Calculated properties

Experimentally, MoCaO4 (I41/a) has a band gap of 3.87 eV (powder, optical band gap). According to GW (G0W0@HSE06), scheelite-type MoCaO₄ has a theoretical band gap of 5.9 eV. According to rMS-RPBEl, SnTi3CGe3 (P3m1) has a volume of 19 Å³ per atom. According to PET-OMat-S (machine-learned potential), LaCaTeSe (R3m) has a bulk modulus of 49 GPa. At the r2SCAN level, HgCa₂F₆ (Immm) (-2.4% biaxial strain in the (001) plane) shows a theoretical band gap of 3.6 eV. According to r2SCAN, ZnAgHf (P6̄m2) has a volume of 17 Å³ per atom. According to HSE06, NiSiGe (F4̄3m) (remark: doubtful: it includes the strain energy of another functional's geometry) has a formation energy of -0.2 eV per atom. According to PET-OMat-S (machine-learned potential), Sn₂CrTiO₈ (Immm) (remark: doubtful: the cell and its end members may not have kept one structure) has an energy of mixing from CrSnO4 and TiSnO4 in the Cmmm structure of 11.44 meV/atom. At the PBEsol level, RuCaSrH₆ (F4̄3m) shows a mean electron effective mass of 0.67 electron masses.